AlN3Ti4 MAX phase / rVV10 / mean atomic volume 11.5 Å3/atom [expt.: volume = 11.33 Å³/atom (diffraction)]
cubic caesium lead chloride (Pm-3m, cubic) / MS2 / mean atomic volume 36.2 Å3/atom [expt.: volume = 35.22 Å³/atom (diffraction)]
Th3Si2 (P4/mbm) / HSEsol / mean atomic volume 25.1 Å3/atom [expt.: volume = 25.50 Å³/atom (diffraction)]
clinopyroxene CrGe2LiO6 (P21/c, monoclinic) / DFT (LDA) / mean atomic volume 10.3 Å3/atom [expt.: volume = 10.79 Å³/atom (295 K, diffraction)]
orthorhombic Cs2MgSe8Sn3 (P212121, orthorhombic) / DFT-r2SCAN / mean atomic volume 35.1 Å3/atom [expt.: volume = 33.29 Å³/atom (293 K, diffraction)]
orthorhombic Ga2GeS6Sn (Fdd2, orthorhombic) / revPBE+D3 (remark: D3 may have made this false; it relaxed far from the starting structure) / mean atomic volume 23.0 Å3/atom [expt.: volume = 23.79 Å³/atom (298 K, diffraction)]
Ba2YInSe5 (Cmc21) / r²SCAN+rVV10 / mean atomic volume 29.7 Å3/atom [expt.: volume = 29.37 Å³/atom (153 K, diffraction)]
1T-zirconium(IV) selenide (P-3m1, trigonal) / vdW-DF3-opt2 / mean atomic volume 24.9 Å3/atom